DFT results

Crystal & Symmetry & Case & expt. & Functional & Theoretical band gap [eV] \\
\hline
zirconium trisulfide & P2$_1$/m & uniaxial ε_[100] = +2.25%, ε$_⊥$ = 0 & unstrained ZrS3 (monoclinic, P21/m): optical gap = 2.17 eV (single crystal, optical transmission) & LC-ωPBE & 6.9 \\
yttrium oxyiodide & Pmmn & - & - & DD-r²SCANH & 5.1 \\
Bi$_2$S$_2$Te & C2/m & +1.5% strain applied along the [100] axis & - & HSE06+D3(BJ) & 1.6 \\
CdHgZn$_2$Se$_4$ & P$\bar{4}$2m & constrained to the CdHgZn$_2$S$_4$ lattice & - & CAM-B3LYP & 4.2 \\
CsCaLaBr6 & P312 & - & - & DSH & 7.9 \\
zinc-blende aluminum nitride & - & -1.5% strain applied along the [111] axis & unstrained AlN (zinc blende, F-43m): band gap = 5.34 eV (indirect) & SOGGA & 3.0 \\
Ga5P3As2 & I-4m2 & - & GaAs0.4P0.6 (alloy, F-43m): band gap = 2.1 eV (300 K) & PBEsol & 1.2 \\
CsRb$_2$KI$_4$ & Cmmm & - & - & WC & 3.9 \\
PbB$_2$Se$_2$S$_2$ & C2 & - & - & CAM-B3LYP & 5.5 \\
Sn$_2$Pb$_3$S$_3$Se$_2$ & R$\bar{3}$m & - & - & HSE06 & 0.3 \\
TaCr$_2$Mn & F$\bar{4}$3m & - & - & HSE06 & 0.0 \\
TiPtS$_2$Se$_2$ & P3m1 & - & - & r²SCAN+D3(BJ) & 0.2 \\
LaPd$_2$Ag$_3$ & P6/mmm & - & - & BLYP & 0.0 \\
Tl2NiBr5 & I4mm & - & - & PBEsol & 0.2 \\
ordered In$_{0.25}$Al$_{0.75}$Se & P6$_3$mc & constrained to the InAl$_3$Te$_4$ lattice & - & LDA & 0.3 \\
CdMg3S2Te2 & Pm & +1.5% biaxial strain in the (001) plane, other dimensions held & - & GLLB-SC & 2.2 \\
LaYZnGa & Imm2 & - & - & HSE06 & 0.0 \\
TaNi2Si2 & I4/mmm & at 10 GPa & - & HSE06 & 0.0 \\
Ca$_2$AuO$_2$Cl & R$\bar{3}$m & constrained to the Ca$_2$AuO$_2$Br lattice & - & PBEsol & 2.9 \\
YRhTe & F$\bar{4}$3m & biaxial ε$_∥$ = -0.8%, (111) plane & - & LDA & 0.5 \\
Nb3CrC4 & Pm-3m & +2% biaxial strain in the (001) plane & - & HSE06 & 0.0 \\
Re$_5$Ga & Cmmm & - & - & r2SCAN & 0.0 \\
W$_3$V & Fm$\bar{3}$m & - & - & PBEsol+DMFT & 0.0 \\
FrKF$_2$ & R$\bar{3}$m & biaxial ε$_∥$ = -2.4%, (0001) plane & - & PBEsol & 5.1 \\
ZnAl2GeN4 & I-42m & - & - & DD-RSH-CAM & 4.9 \\
Ga$_2$InAsSb$_2$ & Imm2 & +1.5% strain applied along the [001] axis & - & AM05 & 0.0 \\
CsRb$_2$Na$_3$Bi$_2$ & R$\bar{3}$m & - & - & revTPSS & 0.2 \\
BaP & P$\bar{6}$m2 & - & - & HSE06 & 1.2 \\
LaZnPO & R$\bar{3}$m & uniaxial ε_[11$\bar{2}$0] = -4.5%, ε$_⊥$ = 0 & unstrained LaZnPO (P4/nmm): band gap = 1.5 eV (approximate) & LDA & 1.0 \\
BaSiP$_2$O$_8$ & C2/m & P = 6 GPa & - & evGW@r²SCAN & 9.1 \\
Ag$_2$TiSeTe$_2$ & Cmc2$_1$ & - & - & HISS+SOC & 1.1 \\
AgAlSiSe$_4$ & I$\bar{4}$ & -2% strain applied along the [001] axis & - & HSE06 & 2.8 \\